DFT results

formula	space group	system	method	remark	result	lab value
(101) Hf2PdH2 surface	I4/mmm, No. 139	12.2 Å film	DFT-PBEsol	-	electron work function 3.78 eV	-
Hf5Pd3	P4/mmm	Ni substituting for Pd (site 1 of 2), 1 in 12	DFT (r2SCAN)	-	density of states within about 0.4 eV of the Fermi energy 0.741 states/eV per atom	-
(101) Fe5Pt4Pd surface	P4/mmm, No. 123	10.6 Å film	HSE03	-	electron work function 4.52 eV	-
LiLuSe2	R-3m, No. 166	-	optB86b-vdW	-	calculated energy band gap 1.62 eV	-
Pt4Ni5	C2/m	-	DFT (r2SCAN)	-	V/N 12.9 Å^3/atom	-
MgMn2Pd5	C2/m, No. 12	Cd_Pd (next to 2 Mg, 4 Mn and 6 Pd), 1 in 20	BEEF-vdW	doubtful: it includes the strain energy of another functional's geometry	substitutional energy 0.61 eV	-
ordered Ga0.75Al0.25Sb	Amm2, No. 38	-	DFT (r2SCAN)	-	calculated max. energy gap near EF 0.539 eV; calculated E_gap (HOMO-LUMO) 0.539 eV	-
211 MAX phase Nb2AlC	-	Mg_Al, 1 in 8	DFT (r2SCAN)	-	density of states within about 0.4 eV of the Fermi energy 0.355 states/eV per atom	-
CoTeBr	C2/m, No. 12	two-dimensional structure, 1 layer	N12-SX	-	calculated energy band gap 1.95 eV	-
CuZnP2O7	C2/c, No. 15	-	DFT (r2SCAN)	-	E_f -2.04 eV/atom	-
T′-La2CuO4	-	Te_Cu, 1 in 5	DFT (r2SCAN)	-	substitutional energy 0.30 eV	-
Fe3Pd2Pt2Ni2	Cm, No. 8	-	OFR2	-	net magnetic moment μ 1.32 Bohr magnetons per atom	-
epsilon-FeSi	-	Ti_Fe, 1 in 16	DFT-PBEsol	-	substitutional energy 0.27 eV	-
Sn6B3O9BrCl2	R3	-	SevenNet-0 (machine-learned potential)	-	E_f -1.71 eV/atom	-
Rb2Ag2ZrSe2Te2	C2	-	HSE03	-	calculated max. energy gap near EF 2.217 eV; calculated E_gap (HOMO-LUMO) 2.217 eV	-
Y2PtTe	-	(11-20) thin film, about 12 Å thick (on the ordered crystal's own axes)	DFT-PBEsol	doubtful: the average over energy may be far from the value at the Fermi level itself, and can even change the other way	density of states within about 0.2 eV of the Fermi energy 0.403 states/eV per atom	-
Al6BP7	R3m, No. 160	neutral P_i, 42-atom cell, from the pure elements	hybrid DFT (HSE06)	doubtful: it includes the strain energy of another functional's geometry	energy of formation 0.29 eV	-
FrCoF3	P6_3/mmc, No. 194	neutral V_Co, 30-atom cell	r2SCAN+rVV10	-	net spin magnetic moment per cell 17 μB; maximum spin magnetic moment on a single atom 2.908 μB	-
Ag4HgGe2S7	Cc, No. 9	-	DFT-PBEsol	-	cell length a 17.50 Å; b 6.765 Å; unit-cell parameter c 10.38 Å; interaxial angle β in the conventional cell 92.77 °	a = 17.455, b = 6.809, c = 10.534 Å (on the paper's own axes)
(10-10) Zr3RhPd2Al3 surface	P-62m, No. 189	6.2 Å film	DFT-PBEsol	-	calculated energy band gap 0.00 eV	-
La3GaO	C2/m	neutral La vacancy (15-fold site), 30-atom cell, from the pure elements	DFT (LDA)	doubtful: it includes the strain energy of another functional's geometry	energy of formation 2.60 eV	-
Sn3O4	P2_1/c, No. 14	-	hybrid DFT (HSE06)	-	calculated max. energy gap near EF 2.486 eV; calculated E_gap (HOMO-LUMO) 2.486 eV	Sn3O4 (P21/c): band gap = 2.46 eV (powder, nanostructure, UV-vis diffuse reflectance)
MnCo2Ni5	Fmm2, No. 42	-	PBEsol+DMFT	-	largest paramagnetic-state d-shell local moment at long times 3.535 μB; maximum equal-time d-shell moment 3.694 μB	-
(001) FeTi2O5 surface	Cmcm, No. 63	15.0 Å film	hybrid DFT (HSE06)	-	E_vac − E_CBM 2.96 eV	-
Y3GaSe4S2	P1, No. 1	-	hybrid DFT (HSE06)	-	E_f -1.84 eV/atom	-
Hf4C2SO	C2/m, No. 12	-	DFT (LDA)	-	density of states within about 0.4 eV of the Fermi energy 0.265 states/eV per atom	-
L11 PtCu	R-3m, No. 166	-	vdW-DF-cx	-	density of states within about 0.4 eV of the Fermi energy 0.545 states/eV per atom	-
BaScAuTe3	Cmcm, No. 63	-	optPBE-vdW	-	V/N 31.1 Å^3/atom	-
MgZrSn	-	(001) thin film, about 8 Å thick (on the ordered crystal's own axes)	hybrid DFT (HSE06)	-	electron work function 4.30 eV	-
Sb2Se2Te	R-3m	-	RS-DDH	-	calculated max. energy gap near EF 0.529 eV; calculated E_gap (HOMO-LUMO) 0.529 eV	-
(110) Zr4CN3 surface	P4/mmm, No. 123	6.9 Å film	rVV10	doubtful	density of states within about 0.2 eV of the Fermi energy 0.254 states/eV per atom	-
(001) RbNaCdO2 surface	C2/c, No. 15	7.2 Å film	BEEF-vdW	-	valence band maximum below the vacuum level 3.89 eV	-